{"compound": "Y₄Se₃O₄", "space_group": "Amm2, #38", "method": "hybrid DFT (HSE06)", "ΔE_f [eV/atom]": -3.02}
{"compound": "GaLuRb₂Br₃Cl₃", "space_group": "P1, #1", "method": "PET-OMAD-S (machine-learned potential)", "cell volume per atom [Å3/atom]": 32.0}
{"compound": "TaV4CN4", "space_group": "P3m1", "method": "AM05", "remark": "doubtful: it includes the strain energy of another functional's geometry", "ΔE_f [eV/atom]": -1.04}
{"compound": "niobium monoxide", "space_group": "Pm3̄m, #221", "system": "-0.5% uniaxial strain along [111]", "method": "DFT (r2SCAN)", "D(E) averaged from about 0.2 eV below to about 0.2 eV above E_F [states/eV per atom]": 0.333, "direction-averaged Drude plasma frequency [eV]": 5.348, "ħω_p,ab [eV]": 5.325, "Drude plasma energy ħω_p along the c axis [eV]": 5.393, "direction-averaged resistivity scaling figure of merit (ρ_0λ) [10⁻¹⁶ Ω m²]": 11.24, "basal-plane ρλ [10⁻¹⁶ Ω m²]": 11.32}
{"compound": "silica", "space_group": "C2, #5", "method": "HISS", "remark": "without LO-TO splitting", "highest phonon wavenumber at q = 0 (without LO–TO splitting) [cm^-1]": 1263, "observed": "SiO2 (P42/mnm): highest zone-centre phonon = 966.2 cm⁻¹ (Raman)"}
{"compound": "Nb3VCN2", "space_group": "Immm", "method": "DFT (r2SCAN)", "D_calc [g/cm³]": 7.596, "mean NN distance [Å]": 2.084, "a-axis lattice constant [Å]": 4.339, "b lattice parameter [Å]": 4.399, "c-axis length [Å]": 8.468, "mean V-site bond distance (CN = 4) [Å]": 2.110}
{"compound": "molybdenum diphosphide", "space_group": "C2/m, #12", "system": "on the lattice of NbP2", "method": "DFT (r2SCAN)", "D(E) averaged from about 0.2 eV below to about 0.2 eV above E_F [states/eV per atom]": 0.343}
{"compound": "Sc₃Se₂S", "space_group": "Immm, #71", "method": "hybrid DFT (HSE06)", "lowest optical phonon frequency at Γ (imaginary shown as negative) [cm^-1]": 94.70}
{"compound": "InScAg₂S₄", "space_group": "I4̄, #82", "system": "+3.6% shear strain between [001] and [100]", "method": "DFT (PBEsol)", "lowest optical phonon frequency at Γ (imaginary shown as negative) [cm^-1]": 30.87, "average electronic part of the relative permittivity": 7.176, "polarization-averaged long-wavelength refractive index": 2.679}
{"compound": "WNbC", "space_group": "P3m1, #156", "method": "MS2", "D(E) averaged from about 0.2 eV below to about 0.2 eV above E_F [states/eV per atom]": 0.357, "avg. Fermi velocity v_F [10⁵ m/s]": 6.372}
{"compound": "RbCsSeF₆", "space_group": "P3m1, #156", "method": "r2SCAN+rVV10", "calculated smallest direct gap [eV]": 4.980}
{"compound": "Ga₃NiSr", "space_group": "I4mm, #107", "method": "DFT (r2SCAN)", "cell volume per atom [Å3/atom]": 19.1}